Simulation summary

Ag2HgGeS2Te2 [Fmm2] was studied in r²SCAN, where its unit cell dimension a equals 8.461 angstrom, its lattice constant b equals 8.780 angstrom, its length of lattice vector c equals 11.92 angstrom, its density equals 6.062 g/cm^3 and its average nearest-neighbor distance ⟨dNN⟩ equals 2.468 angstrom.
Within PBEsol, Mg2Fe3Ga intermetallic [R-3m, No. 166] is found to have a vt (polycrystal) of 3.309 km/s and an elastic-constant Debye temperature TD of 454.2 K.
C16Co3CrNO14 [P2_1/m, No. 11] was studied in rVV10, where its average volume per atom equals 15 Å³ per atom.
Within PBEsol, ordered Hf0.25Zr0.75O2 [I-42m, No. 121] (ε_biax = +0.75% in the (100) plane) is found to have a strong-absorption edge at α = 10 × 10⁴ cm⁻¹ of 4.484 eV, a reflectance at 589 nm of 17.56 %, an optical constant n at 589 nm of 2.442, an imaginary part of the refractive index at 589 nm of 0.000, an optical constant n at 193 nm of 2.722 and an imaginary part of the refractive index at 193 nm of 1.060.
the sodium titanium selenide NaTiSe4 [P2_1/c, No. 14] (+3% (010) biaxial strain, out-of-plane dimension fixed) was studied in r²SCAN, where its elastic strain energy equals 8.506 meV per atom and its direction-averaged in-plane stress σip (positive for tension) equals 1.697 GPa.
Within HSEsol, TiCoNiZn intermetallic [F-43m, No. 216] is found to have an electronic density of states near the Fermi level (within about 0.2 eV) of 0.629 states/eV per atom, an average vF of 3.821 10⁵ m/s, a c11 of 103.5 GPa, a c12 of 251.2 GPa and a c44 of 120.9 GPa.
Within HSE06+D3, Sb2Se2Te [R-3m, No. 166] (uniaxially strained by -1% along [0001]) is found to have a theoretical direct band gap of 0.818 eV, an elastic strain energy of 0.284 meV per atom and a uniaxial stress (+ tensile, − compressive) of -0.272 GPa.
As2In3P [Pm, No. 6] (ordering with Pm symmetry, 44% of pairs unlike) was studied in PET-OMat-S (machine-learned potential), where its average volume per atom equals 29 Å³ per atom.
In the lab, Xe (P63/mmc) shows a = 4.34 Å (film, 26 K). In the lab, unstrained Xe (fcc, Fm-3m) shows a density of 3.78 g/cm³. Within HSE06+D3, Xe [P6_3/mmc, No. 194] (ε_biax = -3.6% in the (0001) plane) is found to have a unit cell dimension a of 4.509 angstrom, a length of lattice vector c of 7.746 angstrom, a density of 3.197 g/cm^3, an average nearest-neighbor distance ⟨dNN⟩ of 4.509 angstrom, a shortest Xe nearest-neighbour distance of 4.509 angstrom and a distance from xenon to the furthest atom in its first coordination sphere of 4.667 angstrom.
Within r²SCAN, ZnAg intermetallic [Fd-3m, No. 227] is found to have a density of 9.126 g/cm^3, an average nearest-neighbor distance ⟨dNN⟩ of 2.814 angstrom, a unit cell dimension a of 7.960 angstrom and an average distance from the Zn site to its 12 nearest neighbors of 2.814 angstrom.
Within PBEsol, GeSnO4 [C2] (remark: doubtful) is found to have a hole eff. mass (directional harmonic avg.) of 4.735 m_0.
Experiment gives Co2FeSi (Fm-3m) an ordered moment of 2.6 μB (L2_1 full Heusler, for Fe, 300 K, XMCD at L2). the cobalt iron silicide Co2FeSi [Fm-3m, No. 225] was studied in PBEsol, where its average vF equals 2.057 10⁵ m/s, its spin polarization near EF equals -70.89 % and its largest atomic spin magnetic moment equals 2.666 μ_B.